r2SCAN gives tetragonal Ru₂Ge₃ an energy of cohesion of 5.17 eV atom⁻¹.
r2SCAN+rVV10 gives CrB-type YSi an average volume per atom of 21.6 A^3/atom.
When Fe2Sc (P63/mmc) is measured, the net moment is 0.967 μB/atom (at 4.2 K, by magnetometry). B3LYP gives C14 Fe₂Sc a magnetization M of 1.30 μB/atom.
LAK gives cubic MnTlCl₃ an E_form of -1.66 eV atom⁻¹.
Experiment gives SnVNi2 (Fm-3m) a volume of 13.74 Å³/atom (diffraction). PET-OMat (a learned potential that was trained on PBE), at its own relaxed structure and not DFT's gives Heusler SnVNi₂ [Fm-3m, #225] (remark: in space group I4/mmm) an average volume per atom of 13.8 A^3/atom.
When LaN (Fm-3m) is measured, the Debye temperature is 300 K (B1, calorimetric, computed per mole of metal atoms only, low-temperature specific heat). HSEsol predicts that rock-salt LaN has a Debye temperature of 430 K.
As measured, H3PO4 (P21/c) has a volume of 10.06 Å³/atom (295 K, diffraction). r2SCAN+D4 gives H₃PO₄ [P2₁/c, #14] an average volume per atom of 9.6 A^3/atom.
Measurements on Pd (Fm-3m) find a bulk modulus of 180.8 GPa (fcc). r2SCAN+D4 gives face-centered cubic Pd a bulk modulus B_0 of 190 GPa.
Measurements on PdH (Fm-3m) find a bulk modulus of 159 GPa (X-ray diffraction to 100 GPa). r2SCAN+D4 predicts that PdH [Fm-3m, #225] has a bulk modulus B_0 of 202 GPa.
Experimentally, V2O5 (Pmmn) has a = 3.562 Å (12 K, X-ray powder diffraction, on the paper's own axes). optB86b-vdW gives alpha-V₂O₅ a lattice constant a of 3.545 Å, a length of lattice vector b of 11.618 Å and a c-axis lattice parameter of 4.317 Å.
Experimentally, TiSr2O4 (I4/mmm) has a static permittivity of 39.41 (tetragonal Ruddlesden-Popper n=1, ceramic, Hakki-Coleman dielectric resonator). PBEsol gives Ruddlesden-Popper TiSr₂O₄ [I4/mmm, #139] a total (electronic + ionic) dielectric constant of 64.5.
PBE0 predicts that trirutile Ta₂CoO₆ (remark: in its own antiferromagnetic order) has a magnetization M of 0.00 μB/atom.